Simulation summary

- Nb6NiPt (Pm-3): DFT (PBEsol) bulk modulus 210 GPa
- GeSi2 (I-4m2): PBEsol on HSE06 bands with spin–orbit coupling hole mobility at 300 K (along the stress) 1233 cm²/(V s), hole mobility at 300 K (across the stress, on average) 1243 cm²/(V s)
- ReB2-type ruthenium diboride, uniaxial strain ∥ [0001]: +2%, transverse dimensions constant: PET-OMAD-S (machine-learned potential) energy relative to the unstrained cell 7.676 meV/atom, uniaxial stress, positive in tension 13.95 GPa
- B2 PdAl (Pm-3m, #221), under biaxial strain of +1.2% in the (001) plane: PET-MAD-S 1.6 (machine-learned potential) energy relative to the unstrained cell 1.431 meV/atom, mean in-plane stress, positive in tension 1.346 GPa
- LaAuSb2 (P4/nmm): DFT (r2SCAN) density 9.071 g/cm³, mean distance to the nearest neighbour 3.034 Å, lattice constant a 4.448 Å, lattice constant c 10.72 Å, mean distance from the Au site to its 4 nearest neighbours 2.855 Å; vs expt.: a = 4.436, c = 10.432 Å (diffraction)
- NaAlSnSe4 (I-4, #82): DFT (PBEsol) bulk modulus 18 GPa
- LiAgGa2Te4 (I-42m, #121): PET-OMAD-S+D3(BJ) (machine-learned potential) formation energy -0.3 eV/atom
- TiCu2Ge (P4/mmm, #123): SevenNet-l3i5 (machine-learned potential) bulk modulus 126 GPa